Calculated properties

Mg2 O4 Si1 in Cmc2_1, at a pressure of 20 GPa | BLYP | cell volume per atom: 8 A^3/atom [experimental value: Mg2 O4 Si1 (Pnma) at ambient pressure: volume = 10.37 Å³/atom (298 K, diffraction)]
NbCuAg in P63/mmc | r2SCAN-L | cell volume per atom: 16 A^3/atom
Al1 Cu2 Pt1 in P4/mmm | HSE06 | cell volume per atom: 13 A^3/atom
Ge1 Si1 Sn2 in Pmm2, +0.75% isotropic strain within the (001) plane | r2SCAN | cell volume per atom: 28 A^3/atom
Ir2 Pb3 Sn1 in Pn-3m | HSE06 | cell volume per atom: 23 A^3/atom
Ag1 Al1 Ti2 in P4/mmm | r2SCAN | cell volume per atom: 16 A^3/atom
Mo1 N4 Ti1 Zr2 in Pmm2 | r2SCAN | cell volume per atom: 11 A^3/atom
Pt1 Sb1 Zn1 in F-43m | LDA | cell volume per atom: 19 A^3/atom
Al2 Ba1 Pt1 in R3m | PET-OMat-S (machine-learned potential) | cell volume per atom: 26 A^3/atom
In4AlN2As3 in R3m | r2SCAN | cell volume per atom: 22 A^3/atom
BaZrSiO5 in C2/c | MACE-MPA-0 (machine-learned potential) | cell volume per atom: 15 A^3/atom
rock-salt CaTe, -2.4% isotropic strain within the (001) plane | PBEsol | cell volume per atom: 30 A^3/atom [experimental value: unstrained CaTe (Fm-3m): volume = 31.93 Å³/atom (diffraction)]